First-principles data

AlIn2GaO6 (space group R3)
functional: DFT (PBEsol)
shear modulus (VRH average): 86.65 GPa
Young's modulus (Voigt–Reuss–Hill average): 223.8 GPa
elastic constant C11: 348.1 GPa
elastic constant C12: 157.2 GPa
elastic constant C13: 99.19 GPa
elastic constant C33: 243.9 GPa

NiSi2 (space group Fm-3m)
functional: r2SCAN meta-GGA
E_f: -0.4 eV/atom
expt.: formation enthalpy -87.7 kJ/mol (thermochemical value of Oelsen and Samson-Himmelstjerna)

orthorhombic NiPtGe2 (100) surface (space group Pmn21, no. 31), 7.3 Å thick
functional: optB88-vdW
remark: doubtful: it includes the strain energy of another functional's geometry
surface energy: 1.4 J/m²

orthorhombic TiGeSi (space group F222, no. 22), As_Si center, 1 in every 12 substituted
functional: r2SCAN meta-GGA
substitutional energy: -0.2 eV

hexagonal TiBaTe3 (space group P63/mmc, no. 194)
functional: DFT (PBE)
E_f: -1.1 eV/atom

2H-tungsten disulfide (space group P63/mmc, no. 194), V_S (q = 0) center, 24-atom supercell, W-rich conditions
functional: revTPSS
remark: doubtful: it includes the strain energy of another functional's geometry
formation enthalpy: 2.1 eV

cubic Zn4Li4AsP3 (space group P-43m, no. 215)
functional: DFT (PBE)
harmonic average of the effective mass of holes over crystal directions: 0.194 m₀
E_mix (ref. LiZnP and LiZnAs, both F-43m): 3.902 meV atom⁻¹

orthorhombic NiPdSi2 (space group Pmn21, no. 31)
functional: PET-OMat-S (machine-learned potential)
frequency of the lowest Γ-point optical mode (negative values denote imaginary frequencies): 101.2 cm-1

In4P2AsSb (space group R3m), Ge substituting for In (next to 3 P and 1 Sb), 1 in 16
functional: MACE-MPA-0 (machine-learned potential)
substitutional energy: 1.1 eV

tetragonal GaHf2Sb3 (space group P-4m2, no. 115), Hg_Ga center, 1 in every 4 substituted
functional: DFT (PBEsol)
N(E) within ~0.4 eV of EF: 0.395 states/eV per atom

Cs3Sr2PbCl9 (space group P-3m1)
functional: PET-OMAD-S (machine-learned potential)
E_f: -2.1 eV/atom

hexagonal tungsten mononitride (space group P63mc, no. 186), Ta_W center, 1 in every 18 substituted
functional: r2SCAN meta-GGA
N(E) within ~0.4 eV of EF: 0.632 states/eV per atom

orthorhombic Al2B2SbP3 (space group Fmm2, no. 42)
functional: MACE-MPA-0 (machine-learned potential)
bulk modulus B0: 87 GPa

cubic cadmium fluoride (111) surface, 15.8 Å thick
functional: r2SCAN meta-GGA
surface energy: 0.5 J/m²

trigonal ordered Cd0.5Hg0.5Te (space group P3m1, no. 156)
functional: DFT (PBE)
calculated energy band gap: 0.0 eV

orthorhombic Ga3PAs2 (100) surface (space group Imm2, no. 44), 7.9 Å thick
functional: DFT (PBEsol)
E_vac − E_CBM: 4.1 eV

trigonal MoW3S2Se6 (space group P3m1, no. 156)
functional: DFT-LDA
calculated largest eigenvalue gap in the neighborhood of the Fermi level: 0.477 eV
calculated energy gap between occupied and unoccupied states: 0.477 eV

rhombohedral ScKO2 (11-20) surface (space group R-3m, no. 166), 6.4 Å thick
functional: HSE06 hybrid DFT
calculated minimum direct band gap: 3.891 eV

monoclinic RuMoGe2 (100) surface (space group P21, no. 4), 9.8 Å thick
functional: r2SCAN meta-GGA
electron work function: 4.6 eV

Si2CGe (space group P3m1), neutral Si vacancy (4-fold site), 36-atom cell
functional: revTPSS
N(E) within ~0.4 eV of EF: 0.163 states/eV per atom

rhombohedral IrRu (space group R-3m, no. 166)
functional: r2SCAN meta-GGA
N(E) within ~0.4 eV of EF: 0.935 states/eV per atom

ordered AlTe0.5Se0.5, Bi_Se center in a sheet, 1 in every 12 substituted
functional: DFT-LDA
net spin magnetic moment per cell: 1 μB
maximum atom-resolved spin moment: 0.263 μB

alpha-gallium(III) oxide (0001) surface, 9.0 Å thick
functional: revPBE
remark: doubtful: it includes the strain energy of another functional's geometry
surface energy: 0.8 J/m²

Al2PAs (space group P3m1), (11-20) surface, 11.8 Å film
functional: DFT (PBE)
remark: doubtful: it includes the strain energy of another functional's geometry
surface energy: 0.7 J/m²